DFT results

GaSe (Fm-3m)
functional: HSE06
mean atomic volume: 20.5 Å3/atom
expt.: GaSe (P63/mmc): volume = 24.24 Å³/atom (diffraction)

Cd6Se5Te (P31m, trigonal)
functional: PBEsol
K0: 51 GPa

Co4ZnGa3 (R-3m, rhombohedral), (11-20) surface plane, 4.0 Å thick
functional: HSE06
calculated VBM–CBM gap: 0.00 eV

BaCaO2 (Pnma), (010) surface, 3.7 Å film
functional: HSE06
calculated minimum direct band gap: 2.294 eV

Ca2BiSbO7 (Imma, orthorhombic)
functional: HSE06
mass density: 5.877 g/cc
average nearest-neighbor distance: 2.073 Å
a: 7.471 Å
lattice parameter b: 10.42 Å
c: 7.593 Å
avg. distance from Bi to its 6 NNs: 2.058 Å

Ti5Si4 (P41212, tetragonal), Sb substituting for Si (SbSi) (site 2 of 2), substitution level 1/16
functional: r²SCAN
average DOS within approximately ±0.4 eV of the Fermi level: 0.574 states/eV per atom

MgGa2SiAs4 (I-42m, tetragonal), (100) surface plane, 5.8 Å thick
functional: r²SCAN
average nearest-neighbor distance: 2.446 Å
geometric slab thickness excluding atomic radii: 5.678 Å
minimum distance between any two atoms: 2.344 Å

KGaPo2 (I4/mcm, tetragonal), (101) surface plane, 11.0 Å thick
functional: HSE06
calculated minimum direct band gap: 1.816 eV

CaMgGe (Pnma, orthorhombic), (100) surface plane, 18.5 Å thick
functional: MS-PBEl
E_vac − E_CBM: 1.84 eV

Ta3Te5Se (Cm)
functional: rVV10
formation energy per atom: -0.35 eV/atom

Ta2Pt (I4/mmm, tetragonal), (110) surface plane, 9.9 Å thick
functional: PET-OMAD-S (machine-learned potential)
surface energy: 2.85 J/m2

ZrIr2Zn (Fm-3m, cubic), (110) surface plane, 8.9 Å thick
functional: PBEsol
average DOS within approximately ±0.2 eV of the Fermi level: 0.444 states/eV per atom